| Formula | Space group | Case | lab value | Functional | Remark | Result |
|---|---|---|---|---|---|---|
| Li<sub>2</sub>ThSnSe<sub>4</sub> | #10 | -3% biaxial strain parallel to (001), zero out-of-plane strain | - | PET-OMat-S+D3(BJ) (machine-learned potential) | - | energy relative to the unstrained cell 14.04 meV/atom; mean in-plane stress, positive in tension -3.347 GPa |
| Ba<sub>2</sub>SrNiO<sub>4</sub> | #15 | - | - | rigid-ion Morse (force field) | doubtful: it relaxed to a cell whose proportions differ from the given one's by over 8% | volume 18.0 Å³ per atom |
| TiSi<sub>3</sub>C<sub>4</sub> | #38 | ε<sub>biax</sub> = -1% in the (001) plane | - | M08-SO | - | calculated smallest direct gap 5.087 eV |
| B<sub>2</sub>PAs | #115 | - | - | PBEsol on HSE06 bands with spin–orbit coupling | doubtful | electron mobility at 300 K (mean over directions) 865.5 cm²/(V s); electron mobility at 300 K (in the basal plane) 794.8 cm²/(V s); electron mobility at 300 K (along the stress) 794.8 cm²/(V s); electron mobility at 300 K (across the stress, on average) 900.8 cm²/(V s); hole mobility at 300 K (mean over directions) 2402 cm²/(V s); hole mobility at 300 K (in the basal plane) 2301 cm²/(V s) |
| Ag2BiGaS4 | I-4 | on the lattice of Ag2BiGaSe4 | - | r²SCAN | - | lowest optical phonon at the zone centre (negative if imaginary) 29.94 cm⁻¹; mean electronic relative permittivity 6.731; long-wavelength refractive index (mean over directions) 2.595; birefringence (extraordinary less ordinary index) 0.085 |
| NiRhAl<sub>2</sub> | #156 | - | - | SevenNet-l3i5 (machine-learned potential) | - | elastic constant C44 32.83 GPa; Poisson's ratio (Hill average) 0.373; longitudinal speed of sound in a polycrystal 5.100 km/s; transverse speed of sound in a polycrystal 2.292 km/s; elastic Debye temperature 316.2 K |
| ZrAuCd<sub>2</sub> | #123 | - | - | SCAN | - | formation energy -0.32 eV per atom |
| rock-salt CaO | - | at 8 GPa | CaO (Fm-3m) at ambient pressure: volume = 13.95 Å³/atom (298 K, diffraction) | r²SCAN | - | volume 13.0 Å³ per atom |
| Au<sub>2</sub>ZnGa<sub>2</sub> | #164 | - | - | HSE06 | - | lowest optical phonon at the zone centre (negative if imaginary) 49.00 cm⁻¹ |
| VMnGa | #107 | - | - | PBEsol | - | volume 12.3 Å³ per atom |
| Ta2NbTi3C3 | P3m1 | - | - | PBEsol | - | calculated band gap 0.00 eV |
| Ba2HgAsSb | P21/m | - | - | r²SCAN | - | calculated band gap 0.47 eV |
| CsCdSbCl<sub>6</sub> | #149 | - | - | PBEsol | - | lowest optical phonon at the zone centre (negative if imaginary) 27.47 cm⁻¹; mean electronic relative permittivity 3.106; long-wavelength refractive index (mean over directions) 1.762; birefringence (extraordinary less ordinary index) -0.173 |
| Ag<sub>3</sub>Cu | #123 | - | - | PBEsol | - | density of states within about 0.2 eV of the Fermi level 0.274 states/eV per atom; shear modulus (Hill average) 38.28 GPa; Young's modulus (Hill average) 104.4 GPa; elastic constant C11 192.9 GPa; elastic constant C12 78.08 GPa; elastic constant C13 114.4 GPa |
| MnAg<sub>2</sub>AuS<sub>4</sub> | #121 | ε<sub>biax</sub> = -0.5% in the (001) plane | - | MACE-MPA-0 (machine-learned potential) | - | lowest optical phonon at the zone centre (negative if imaginary) 23.26 cm⁻¹ |
| TaBiV<sub>2</sub>O<sub>10</sub> | #38 | - | - | PBEsol | - | volume 15.8 Å³ per atom |